Calculated properties

Formula  Symmetry  System  Functional  Remark  Calculated band gap [eV]  experiment
CuSSe  Pmn2_1, no. 31  -  r2SCAN+rVV10  -  0.00  CuSSe (phase not stated): band gap 0 eV (a metal, no gap)
HoB3O6  R-3  -  r2SCAN+rVV10  4f levels left out  5.90  -
CsGaTe2  C2/c, no. 15  -  r2SCANh  -  2.31  -
Al3BC4Si  R3m, no. 160  -  HSE06  -  2.27  -
N6Th2TiW  R3, no. 146  -  HSE06  -  2.51  -
Cd6Se5Te  Pmm2, no. 25  -  DD-r2SCANH with spin-orbit coupling  -  1.46  -
IrSiTa  Pnma, no. 62  -  r2SCAN  -  0.00  -
Be16KO28Sb5  Cmm2, no. 35  -  r2SCAN  -  3.25  -
Be7H20Mg3  Pc, no. 7  -  r2SCANh  -  5.72  -
B3KSi  R-3m, no. 166  -  HSE06  -  3.21  -
LiO12Ta12  Pmm2, no. 25  -  r2SCAN  -  0.00  -
Ga2H4KMnNa2O10  P1, no. 1  -  HSE06  -  2.23  -
ScGe3N5  P21/m  no spin  r2SCAN  -  2.42  -
MgMn2Te3  P6_3/mcm, no. 193  -  HSE06  -  1.30  -
Sn24Si11P  P-3  no spin  r2SCAN  -  0.00  -
PSe3Y  P-1, no. 2  -  r2SCAN+rVV10  -  1.35  -
MgBe(SeO4)2  P-4  -  HSE06  -  6.34  -
beta-O2Te  -  -  HSE06  -  3.34  optical gap 3.7 eV (optical absorption)
Ba2Ge  P4/nmm, no. 129  -  r2SCAN  -  0.00  -
AsBi3Cr  P2_1, no. 4  -  r2SCAN+rVV10  -  0.00  -
HNO3Si2  R-3m, no. 166  -  HSE06  -  5.94  -
Ag3Br6Lu  P2/m, no. 10  -  r2SCAN+rVV10  -  1.41  -
CsCl-type CsI  Pm-3m  -  r2SCANh  -  5.03  band gap 6.1 eV (CsCl type)
HgZn3Se4  I-42m  -  HSE06  -  1.67  -